Sr3Ca3HfO8 (No. 12), [001] axis strained uniaxially by -2% by GGA-PBEsol -> mean atomic volume 16 Å³/atom
TaNb6VC4 (P3m1) by GGA-PBEsol -> mean atomic volume 13 Å³/atom
Hf10Al6N (P-31m) by GGA-PBEsol -> mean atomic volume 18 Å³/atom
Ta2MoGe2Si4 (No. 5), pressure: 3 GPa by GGA-PBEsol -> mean atomic volume 14 Å³/atom
TiO3 (No. 63) by GFN1-xTB (tight binding) -> mean atomic volume 9 Å³/atom
tetragonal SrCuO2, pressure: 4 GPa by HSE12s+SOC -> mean atomic volume 13 Å³/atom
BaSrSeTe (No. 160) by HSE -> mean atomic volume 37 Å³/atom
C10H6S2 (No. 2) by rVV10 -> mean atomic volume 11 Å³/atom; vs lab value: volume = 11.80 Å³/atom (298 K, diffraction)
beryllium peroxide (No. 205) by MACE-MPA-0 (machine-learned potential) -> mean atomic volume 7 Å³/atom
Ta5C3Sb2 (No. 166) by HSE -> mean atomic volume 15 Å³/atom
Hf2ZrCrN4 (Pmmm) by HSE12s -> mean atomic volume 11 Å³/atom
TaNb2Mo8 (No. 12) by r2SCAN+rVV10 -> mean atomic volume 16 Å³/atom
Ge2OF2 (No. 137) by SevenNet-l3i5 (machine-learned potential) (remark: doubtful: it relaxed to a cell whose proportions differ from the given one's by over 8%) -> mean atomic volume 18 Å³/atom
WTeO6 (No. 65), biaxially strained by +1.6% in the (100) plane by GGA-PBEsol -> mean atomic volume 15 Å³/atom
Fe2PtAu3Ir2 (No. 47), biaxially strained by -1.6% in the (010) plane by MACE-MPA-0 (machine-learned potential) -> mean atomic volume 15 Å³/atom
CoTi2Te4 (No. 12) by N12 -> mean atomic volume 21 Å³/atom